DFT results

## HfCoGa5 (P4/mmm), -0.5% biaxial strain in the (001) plane
DFT-PBE results
a: 4.133 angstrom
c-axis lattice parameter: 6.656 angstrom
calculated density: 8.560 g cm⁻³
average nearest-neighbor distance ⟨dNN⟩: 2.573 angstrom
smallest first-neighbour distance of cobalt: 2.446 angstrom
maximum first-shell bond length around cobalt: 2.446 angstrom

## monoclinic NiPS3 (C2/m, #12), -0.5% biaxial strain in the (001) plane
DFT (LDA) results
remark: doubtful: the gap is so narrow that the bands may be inverted
hole eff. mass (directional harmonic avg.): 0.674 m0

## trigonal Zr2Si3C4Ge (P3m1, #156)
DFT (LDA) results
computed band gap: 0.00 eV

## kieserite (MgH2SO5)
SevenNet-l3i5 (machine-learned potential) results
remark: without LO-TO splitting
highest Γ-point phonon frequency: 3158 cm^-1
measured: highest zone-centre phonon = 3388 cm⁻¹ (powder, 295 K, Raman)

## Ni2PClBr2, atomically thin sheet, +3% uniaxial strain in its plane, at right angles to a shortest lattice vector, other dimensions held
DFT-PBEsol results
remark: doubtful
electron work function: 5.58 eV

## tetragonal VMoO5 (P4/n, #85), +3.6% shear strain between [001] and [110]
rSCAN results
largest local spin magnetic moment μ_spin: 0.962 μB
measured: unstrained VMoO5 (P4/n): ordered moment = 0.41 μB (for V, 2 K, neutron powder diffraction)

## cubic SrNbO3
DFT-r2SCAN results
ΔHf: -3.09 eV/atom

## hexagonal SbVC2 (P63mc, #186)
DFT-PBE results
remark: doubtful: it includes the strain energy of another functional's geometry
ΔHf: 0.72 eV/atom

## monoclinic Mn3WP2As2 (Pm, #6), +2.4% biaxial strain in the (001) plane
DFT-PBEsol results
a: 5.645 angstrom
cell parameter along the b axis: 3.314 angstrom
c-axis lattice parameter: 5.890 angstrom
calculated density: 8.445 g cm⁻³
average nearest-neighbor distance ⟨dNN⟩: 2.352 angstrom
smallest first-neighbour distance of arsenic: 2.339 angstrom

## rhombohedral KSe3Cl (R3m, #160)
DFT-PBEsol results
remark: doubtful
hole eff. mass (directional harmonic avg.): 1.573 m0

## triclinic Zr7P4O8 (P-1, #2), +1.5% uniaxial strain along [010]
DFT-PBEsol results
strain-induced change in total energy: 1.004 meV per atom
longitudinal stress in uniaxial tension (+) or compression (−): 1.479 GPa

## monoclinic TaVMoO8 (Cm, #8), -1.5% biaxial strain in the (100) plane
PET-OMat-S (machine-learned potential) results
strain-induced change in total energy: 4.471 meV per atom
average in-plane stress (tensile positive): -3.567 GPa

## ZrAs (Fm-3m)
SevenNet-0 (machine-learned potential) results
incompressibility: 128 GPa

## monoclinic Cu2InGaO4 (P2/m, #10), -3% uniaxial strain along [100], other dimensions held
B3LYP results
computed band gap: 2.70 eV

## tetragonal Ta2Ir (I4/mcm, #140)
DFT (LDA) results
computed band gap: 0.00 eV

## hexagonal ReSeTe (P63mc, #186)
PW91 results
electronic density of states near the Fermi level (within about 0.2 eV): 0.819 states/eV per atom